Simulation summary

Ta$_{2}$CrN$_{3}$ [P-62m], under an applied pressure of 9 GPa | LAK | density of states within about 0.2 eV of the Fermi level 0.222 states/eV per atom | spin polarisation near the Fermi level 54.99 % | largest spin moment on one atom 2.137 μB
Ta$_{3}$WVC$_{5}$ [Imm2] | MACE-MPA-0 (machine-learned potential) | formation energy -0.44 eV/atom
BaSr$_{2}$O$_{3}$ [P-3m1], -2% strain applied along the [0001] axis | rigid-ion Morse (force field) | lowest optical phonon at the zone centre (negative if imaginary) 91.30 cm⁻¹
MnFe2Ir4Ni5 [Pmmm] | PBEsol | volume 12.0 Å³/atom
1T-HfS2 [P-3m1] | GW (G₀W₀@PBEsol) | calculated smallest direct gap 2.663 eV
B$_{2}$NAs [P3m1], under an applied pressure of 2 GPa | rev-vdW-DF2 | density of states within about 0.4 eV of the Fermi level 0.165 states/eV per atom
AlN [Fm-3m], under an applied pressure of 10 GPa | GW (G₀W₀@PBE) | calculated band gap 6.36 eV [measured: AlN (phase not stated) at ambient pressure: band gap = 6.2 eV (extrapolated to 0 K, Varshni fit)]
MgZn$_{2}$Se$_{3}$ [P3m1] | TPSS | volume 24.3 Å³/atom
SrZn$_{2}$Sb$_{2}$ [P-3m1], +3% [11-20] uniaxial strain, lateral dimensions fixed | PBEsol | calculated band gap 0.00 eV [measured: unstrained SrZn2Sb2 (P-3m1): band gap = 0.27 eV (polycrystal, thermal gap from the Seebeck maximum)]
NbZn$_{2}$ [Fd-3m] | WC (remark: doubtful) | density of states within about 0.2 eV of the Fermi level 0.367 states/eV per atom
BaPbHf$_{2}$O$_{6}$ [P4/mmm], (001) in-plane biaxial strain of -0.8% | PBE | energy relative to the unstrained cell 2.065 meV/atom | mean in-plane stress, positive in tension -2.903 GPa
β-Si$_{3}$N$_{4}$, under an applied pressure of 10 GPa | HSE06@PBE | calculated smallest direct gap 6.177 eV [measured: Si3N4 (cubic spinel, Fd-3m) at ambient pressure: band gap = 4.8 eV (powder, soft X-ray absorption and emission spectroscopy)]
RuVO$_{4}$ [Cmmm], (001) in-plane biaxial strain of +1.5% | PBEsol | lattice constant a 6.618 Å | lattice constant b 6.720 Å | lattice constant c 2.711 Å | density 5.949 g/cm³ | mean distance to the nearest neighbour 1.916 Å | shortest distance from V to its first shell of neighbours 1.898 Å
cubic PbF$_{2}$ | PBE | lowest optical phonon at the zone centre (negative if imaginary) 95.00 cm⁻¹ | mean electronic relative permittivity 3.283 | long-wavelength refractive index (mean over directions) 1.812 | birefringence (extraordinary less ordinary index) 0.000 [measured: electronic permittivity = 2.9 (fluorite, approximate value), refractive index = 1.7611 (at 632.8 nm, 293 K, prism refractometer)]
BiSbTe$_{2}$ [P3m1], (0001)-plane biaxial strain: -3.6%, cell clamped out of plane | MACE-MPA-0+D3(BJ) (machine-learned potential) | energy relative to the unstrained cell 25.13 meV/atom | mean in-plane stress, positive in tension -3.636 GPa
Ga3AlP4 [Pmm2], +2.25% shear strain between [100] and [010] | SevenNet-0 (machine-learned potential) | energy relative to the unstrained cell 0.710 meV/atom | shear stress 0.487 GPa
Si-XII, (0001) in-plane biaxial strain of -1% | r2SCAN | energy relative to the unstrained cell 2.455 meV/atom | mean in-plane stress, positive in tension -2.170 GPa
LaMn$_{2}$Ge$_{2}$ [I4/mmm], nonmagnetic calculation | PBE | density of states within about 0.4 eV of the Fermi level 1.417 states/eV per atom
CsNaGe$_{2}$Br$_{6}$ [Pm] | PBEsol | electron effective mass 0.46 m_e
VW3Ge4Si4 [Imm2] | MACE-MPA-0 (machine-learned potential) | volume 14.2 Å³/atom
LaBiAl$_{2}$O$_{6}$ [I-42m] | PBEsol | density 7.702 g/cm³ | mean distance to the nearest neighbour 2.016 Å | lattice constant a 5.311 Å | lattice constant c 7.610 Å | mean distance from the Bi site to its 8 nearest neighbours 2.554 Å
Pb$_{6}$Cd$_{2}$S$_{3}$Se$_{5}$ [Pm] | PBEsol | volume 25.8 Å³/atom
Fe3Cu3Sn2 [P-6m2] | r2SCAN | magnetic moment 0.96 μB/atom
PtPbSeTe [P4/mmm] | PET-OMAD-S (machine-learned potential) (remark: without LO-TO splitting) | highest zone-center phonon 173 cm-1